According to PBE+U, VBa₂Ge₂O₈ (space group P4bm) has a cell volume per atom of 16 Å³/atom.

At the DFT (PBE) level, In₈AgAu (space group C222) shows a cell volume per atom of 26 Å³/atom.

At the HSE06 hybrid DFT level, MnPbCl₆ (space group Pmma) shows a magnetization M of 0.5 μB per atom.

According to DFT (PBEsol), Rh6PbGe (space group P-6m2) (+2.4% biaxial strain in the (0001) plane, other dimensions held) has a N(E) within ~0.2 eV of E_F of 0.920 states/eV per atom.

According to DFT (PBE), Al₂O₃ (space group Fdd2) has a θ_D^el of 871.1 K. Experimentally, Al2O3 (corundum, R-3c) has a Debye temperature of 1040 K (approximate value).

According to DFT (PBE), ZnTe (space group P6₃/mmc) has a cell volume per atom of 24 Å³/atom. Measurements on ZnTe (F-43m) find a volume of 28.22 Å³/atom (diffraction).

At the DFT (PBEsol) level, 2H-AlN shows a bulk modulus K of 202 GPa. In experiments on it, the bulk modulus is 207.9 GPa (hexagonal).

At the DFT (PBEsol) level, Ni₃PtSiGe₃ (space group Pm) (-0.8% biaxial strain parallel to (001)) shows a unit cell dimension a of 5.318 Å, a b-axis length of 3.448 Å, a c of 5.893 Å, a crystallographic density D_x of 9.485 g/cm3, an average nearest-neighbor distance of 2.348 Å and a min. Ni–1NN distance of 2.303 Å.

At the DFT (PBEsol) level, CoCuAl (space group P3m1) shows a lowest zone-center optical phonon frequency (negative if imaginary) of 112.3 cm-1.

At the r2SCAN meta-GGA level, Ti₃WHfC₅ (space group R3m) (-1% biaxial strain parallel to (0001)) shows a calculated band gap of 0.0 eV.

According to PET-OMat-S (machine-learned potential), a nanosheet of SnS (uniaxial strain ε_xx = +1.6%, x ∥ shortest lattice vector) has a strain energy E_s of 0.788 meV atom⁻¹ and a 2D uniaxial stress σ (positive in tension) of 0.367 N/m.

At the SevenNet-l3i5 (machine-learned potential) level, Cu₂Li₂NCl (space group Immm) (+1% biaxial strain parallel to (010)) shows a strain energy E_s of 0.655 meV atom⁻¹ and an average of the two in-plane principal stresses (tension taken as positive) of 0.658 GPa.

According to DFT (PBEsol), Al₆Cu₂Ru (space group I4/mmm) has a unit cell dimension a of 4.059 Å, a c of 17.55 Å, a crystallographic density D_x of 4.480 g/cm3, an average nearest-neighbor distance of 2.492 Å, a min. Ru–1NN distance of 2.505 Å and a longest Ru–neighbour distance in the first coordination sphere of 2.505 Å.

At the DFT-LDA level, Ni3Cu3Al2 (space group R-3m) shows a N(E) within ~0.2 eV of E_F of 0.514 states/eV per atom.

At the DFT (PBEsol) level, γ-Zn₃P₂O₈ (+2% [010] uniaxial strain, lateral dimensions fixed) shows a strain energy E_s of 1.165 meV atom⁻¹ and a tension-positive uniaxial stress of 1.909 GPa.

According to PET-OMAD-S (machine-learned potential), Ba2LaNbO6 (space group C2/m) (-1% biaxial strain in the (001) plane) has a strain energy E_s of 1.219 meV atom⁻¹ and an average of the two in-plane principal stresses (tension taken as positive) of -1.231 GPa.